Calculated properties

TaCuGe (P4/nmm)
functional: r2SCAN
electrical resistivity at 300 K: 34.6 uOhm cm

CoNiAl<sub>2</sub> (No. 8)
functional: TPSS
near-Fermi-level density of states (DOS, window half-width ≈ 0.2 eV): 0.535 states/eV per atom
average electron speed at the Fermi level: 3.341 10⁵ m/s

S (No. 63)
functional: TPSSh
computed minimum vertical band gap: 2.017 eV

Y3InN (Pm-3m)
functional: LDA (VWN)
near-Fermi-level density of states (DOS, window half-width ≈ 0.2 eV): 0.377 states/eV per atom

Ga<sub>2</sub>AlAs<sub>3</sub> (No. 119), +1% equibiaxial strain in (001)
functional: N12
computed E<sub>gap</sub>: 0.80 eV

Lu<sub>2</sub>BrClI<sub>4</sub> (No. 6)
functional: r2SCAN+rVV10
remark: doubtful: it includes the strain energy of another functional's geometry
ΔH<sub>mix</sub> relative to LuBrI<sub>2</sub> (P21/m) and LuClI<sub>2</sub> (P21/m): 3.668 meV/atom

MgSe (No. 136), +0.8% equibiaxial strain in (100)
functional: HSE06
computed E<sub>gap</sub>: 3.59 eV
measured: unstrained MgSe (zinc blende, F-43m): band gap = 4.05 eV (300 K)

Sr<sub>2</sub>Ni<sub>3</sub>P<sub>4</sub> (No. 115)
functional: PBEsol
wavenumber of the lowest-lying optical phonon at the Brillouin zone centre (negative if imaginary): 113.1 cm^-1
300 K lattice-scattering resistivity in the basal plane: 27.48 uOhm cm
phonon-induced electrical resistivity in the c direction at 300 K: 28.01 uOhm cm
λ: 0.376
mean free path l<sub>e</sub> of conduction electrons at 300 K: 5.622 nm

HfZrTiTe<sub>6</sub> (No. 156)
functional: r2SCAN+D3(BJ)
near-Fermi-level density of states (DOS, window half-width ≈ 0.2 eV): 0.314 states/eV per atom

312 MAX phase Ti<sub>3</sub>C<sub>2</sub>Ge
functional: HSE06
computed E<sub>gap</sub>: 0.00 eV
measured: band gap = 0 eV (MAX phase, a metal, no gap)

NaCdCl3 (Pm-3m)
functional: PBEsol
Poisson's ratio (Hill): 0.346
polycrystalline longitudinal sound velocity: 4.190 km s⁻¹
isotropic aggregate V<sub>S</sub>: 2.035 km s⁻¹
Debye temperature (elastic): 226.7 K

Ca<sub>3</sub>SnS<sub>4</sub> (No. 123)
functional: PET-OMat-S (machine-learned potential)
wavenumber of the lowest-lying optical phonon at the Brillouin zone centre (negative if imaginary): 50.31 cm^-1

Ag2Zn2AlGaTe6 (P1), at 6 GPa
functional: r2SCAN
remark: without LO-TO splitting
highest-frequency Γ mode without LO–TO splitting: 364 cm^-1

Ti2SSeTe2 (P3m1)
functional: rVV10
volumetric mass density: 5.136 g/cm³
avg. NN distance r<sub>NN</sub>: 2.605 Å
a-axis length: 3.657 Å
lattice parameter c: 12.89 Å
average distance from the Ti site to its first coordination shell: 2.602 Å

SiCl<sub>4</sub> (No. 121)
functional: r2SCAN
remark: doubtful: it includes the strain energy of another functional's geometry
heat of formation: -1.42 eV per atom

NaCl-type GaN, +2% uniaxial deformation along [001]
functional: PBEsol
V/N: 9.5 A^3/atom
measured: unstrained GaN (P63mc): volume = 11.52 Å³/atom (diffraction)